Computed values

| Compound | Symmetry | Case | experiment | Functional | Remark | Magnetic moment [μB/atom] |
|---|---|---|---|---|---|---|
| NiAs-type CrSb | - | - | - | DFT (PBE) | - | 1.42 |
| EuCo2Ge2 | I4/mmm | - | - | DFT (PBE) | - | 1.39 |
| Fe2Ni2O | Cmmm | +1.5% uniaxial strain along [001] | - | DFT (PBEsol) | - | 1.50 |
| LiCr3O8 | Pnnm | - | - | r²SCAN0 | not the ground state | 0.25 |
| CsNiCl3 | P63/mmc | - | - | TPSS | - | 0.40 |
| SrRuO3 | Pm-3m | in the SrHfO3 lattice | SrRuO3 (Pnma): net moment 0.324 μB/atom (roughly, extrapolated to 0 K, by SQUID magnetometry, on a single crystal) | DFT (r2SCAN) | - | 0.48 |
| Ti2NbVO8 | Pmmm | ε_biax = +2% in the (100) plane | - | DFT-LDA | - | 0.13 |
| Mn3Ni6InGa2 | P-3m1 | - | - | DFT (PBEsol) | - | 1.01 |
| CuNiMn4O8 | F-43m | - | - | MS2 | - | 0.71 |
| gamma-HMnO2 | P21/c | external pressure of 8 GPa | - | WC | - | 0.00 |
| Mn2AlSb | P21 | -1% uniaxial deformation along [001] | - | DFT (PBEsol) | - | 1.06 |
| BaGd2PbO5 | P4/mbm | - | - | PBE+U | - | 1.56 |